TaRu4CN4 (P3m1), on the lattice of TaMo4CN4 by HSE06 hybrid DFT => calculated E$_{g}$ 0.00 eV
LiPd2Ni9 (P-3m1), on the lattice of LiPd2Cu9 by r2SCAN+rVV10 => calculated E$_{g}$ 0.00 eV
rhombohedral P$_{2}$PbRb$_{4}$ (R$\bar{3}$m) by HISS => calculated E$_{g}$ 0.00 eV
hexagonal Al$_{3}$Cu$_{2}$Y (P6/mmm) by HSE06 hybrid DFT => calculated E$_{g}$ 0.00 eV
tetragonal AgBaGe (P4/nmm) by HSEsol => calculated E$_{g}$ 0.00 eV
orthorhombic GeLa$_{3}$S$_{2}$ (Immm) by r2SCAN meta-GGA => calculated E$_{g}$ 0.00 eV
tetragonal Ag$_{2}$KSbSe$_{4}$ (I$\bar{4}$2m) by optB88-vdW => calculated E$_{g}$ 0.00 eV
orthorhombic AuSnZnZr (Pmmm) by r2SCAN meta-GGA => calculated E$_{g}$ 0.00 eV
rhombohedral strontium selenide (R3m) by DFT (PBEsol) => calculated E$_{g}$ 2.14 eV [observed: SrSe (phase not stated): band gap = 3.81 eV (2 K, indirect, X-Γ)]
rhombohedral CsLuTe$_{2}$ (R$\bar{3}$m) by LMBJ => calculated E$_{g}$ 2.08 eV
rhombohedral Al$_{4}$As$_{3}$BBi$_{2}$ (R3m) by HSE06 hybrid DFT => calculated E$_{g}$ 0.00 eV
K2CdSnO4 (I-4) by DD-r2SCANH => calculated E$_{g}$ 4.62 eV
tetragonal AsCu$_{2}$ (P4/nmm) by LDA (VWN) => calculated E$_{g}$ 0.00 eV
triclinic AlInNa$_{2}$SSe$_{3}$ (P1) by evGW0@PBEsol => calculated E$_{g}$ 3.53 eV
tetragonal N$_{2}$OZr$_{2}$ (I4/mmm), (001)-plane biaxial strain: +0.8% by HSE06 hybrid DFT => calculated E$_{g}$ 2.58 eV
HfPdAgAl (F-43m) by DFT (PBEsol) => calculated E$_{g}$ 0.00 eV
hexagonal C$_{2}$SiTi (P6$_{3}$mc), (10$\bar{1}$0)-plane biaxial strain: -3% by vdW-DF-cx => calculated E$_{g}$ 0.94 eV
monoclinic Cd$_{6}$Se$_{5}$Te (Cm) by HSE06 hybrid DFT => calculated E$_{g}$ 1.19 eV
orthorhombic Al$_{6}$Ga$_{3}$Hf$_{2}$Zr (Fmmm) by MS-PBEl => calculated E$_{g}$ 0.00 eV
rhombohedral C$_{3}$GeSi$_{6}$ (R3m) by HISS => calculated E$_{g}$ 0.00 eV
t-lanthanum niobate by HSE06 hybrid DFT => calculated E$_{g}$ 5.77 eV [observed: LaNbO4 (monoclinic fergusonite, C2/c): band gap = 4.35 eV (powder, UV-vis diffuse reflectance)]
Ga3PAs2 (I-4m2), +2.4% biaxial strain in the (001) plane by PBE0 => calculated E$_{g}$ 1.90 eV
orthorhombic Ga$_{3}$N$_{2}$Sb (Cmc2$_{1}$) by DFT-LDA => calculated E$_{g}$ 0.65 eV
trigonal AgCl$_{6}$CsSn (P312), shear strain of +4.5% between the [11$\bar{2}$0] and [1$\bar{1}$00] directions by HSE06 hybrid DFT => calculated E$_{g}$ 3.31 eV